We ran r2SCAN on CdInIrS4 (space group Imma, #74) and found that its volume is 21.1 Å^3/atom.
We ran r²SCAN+U on VReO4 (space group I41md, #109) and found that its formation energy per atom is -2.10 eV/atom.
We ran r²SCAN+U on NaNi2O3 (space group P2/m) and found that its calculated Eg is 0.00 eV.
When Ir2CuSn4P (space group I-42m, #121) is calculated with r2SCAN, the formation energy per atom is 0.34 eV/atom.
We ran PBE on RbGd2F7 (space group Cmmm, #65) and found that its crystal density is 4.70 g/cc, its decomposition energy (negative if stable) is 4 meV per atom and its E_coh is 5.45 eV/atom.
We ran r²SCAN+rVV10 on Cs2SnSiI6 (space group I4/m, #87) and found that its volume is 42.5 Å^3/atom.
When Ce2Sc2Si2N (space group I4/mmm, #139) is calculated with PBE, the magnetic moment per atom is 0.39 μ_B/atom.
We ran r²SCAN+rVV10 on ordered CoTe0.75Se0.25 (space group Pmm2, #25) and found that its magnetic moment per atom is 0.00 μ_B/atom.
We ran PBE on wurtzite magnesium telluride (space group P63mc, #186) and found that its volume is 34.5 Å^3/atom. Experiment gives it a volume of 32.42 Å³/atom (diffraction).
We ran r²SCAN0 on TlB2F7 (space group Pa-3) and found that its calculated minimum direct band gap is 8.80 eV, its calculated Eg^SOC is 8.02 eV, its crystal density is 3.98 g/cc and its decomposition energy (negative if stable) is 20 meV per atom.
We ran r2SCAN on Cs2NaSbF6 (space group Fm-3m, #225) and found that its crystal density is 4.66 g/cc, its decomposition energy (negative if stable) is 64 meV per atom and its E_coh is 3.82 eV/atom.
When LaNI (space group C2/m, #12) is calculated with r2SCAN, the calculated minimum direct band gap is 1.00 eV.
When Ag2ZnSnS4 (space group I-42m) is calculated with r²SCAN+rVV10, the bulk modulus K is 65 GPa.
We ran PBE on rhombohedral NiF3 (space group R-3c) and found that its volume is 11.4 Å^3/atom.
We ran r²SCAN+U on Pr2Mo2O7 (space group I41/a, #88) (remark: 4f moments left out) and found that its largest atom-resolved magnetic moment is 1.18 μB, its saturation magnetic polarisation Js is 0.32 T and its energy change from FM to the most stable non-FM ordering is 23 meV per magnetic atom.
We ran PBE on CaAu2In (space group Cmcm, #63) (spin-restricted) and found that its volume is 23.3 Å^3/atom.
We ran HSE06 on Mg2SbN3 (space group P42/mnm) and found that its calculated minimum direct band gap is 2.72 eV.
When MnNi3H (space group Pm-3m, #221) is calculated with PBE, the crystal density is 8.03 g/cc, the decomposition energy (negative if stable) is -2 meV per atom, the E_coh is 4.17 eV/atom and the D(EF) is 0.79 per eV per atom.
We ran r2SCAN on FeIr2Zn (space group Fm-3m, #225) and found that its magnetic moment per atom is 1.06 μ_B/atom.
We ran derived from the RPA on formation and cohesion (on PBEsol's orbitals) on Sr3TiO5 (space group P4/mmm) and found that its E_form(RPA) normalised by the number of O atoms is -5.75 eV.
When Ca3AsN (space group Pm-3m) is calculated with HSE06, the calculated minimum direct band gap is 1.50 eV.
We ran r2SCAN on lead metavanadate (space group Pnma, #62) and found that its formation energy per atom is -2.29 eV/atom. Experimentally, PbV2O6 (Pnma) has a formation enthalpy of -1842 kJ/mol (room-temperature solution calorimetry).
When SbO(PO4) (space group C2/c) is calculated with PBE, the formation energy per atom is -1.72 eV/atom.
When Cs6Na2Sn (space group Fm-3m, #225) is calculated with PBE, the crystal density is 2.07 g/cc, the decomposition energy (negative if stable) is 107 meV per atom, the E_coh is 1.04 eV/atom and the D(EF) is 0.57 per eV per atom.
We ran PBE on WIrB6 (space group R3m) and found that its magnetic moment per atom is 0.00 μ_B/atom.
When CsLiCd3O4 (space group Cm, #8) is calculated with r2SCAN, the calculated Eg is 1.43 eV.
We ran HSE06 on KMgP (space group P4/nmm, #129) and found that its calculated Eg is 2.52 eV.
We ran r2SCAN on LiGeIrO4 (space group Imma, #74) and found that its calculated minimum direct band gap is 0.71 eV.
We ran HSE06 on IrSeBr (space group P63mc, #186) and found that its calculated Eg is 2.26 eV.
We ran r2SCAN on Gd2Mn2C3 (space group C2/m, #12) and found that its crystal density is 8.02 g/cc, its decomposition energy (negative if stable) is 31 meV per atom, its E_coh is 5.62 eV/atom and its D(EF) is 0.23 per eV per atom.
When gallium(III) chloride (space group P21/c, #14) (spin-restricted) is calculated with r²SCAN+rVV10, the volume is 26.8 Å^3/atom. When GaCl3 (C2/m) is measured, the volume is 29.31 Å³/atom (diffraction).
When SmPtSn (space group P-62m, #189) is calculated with PBE, the formation energy per atom is -1.06 eV/atom.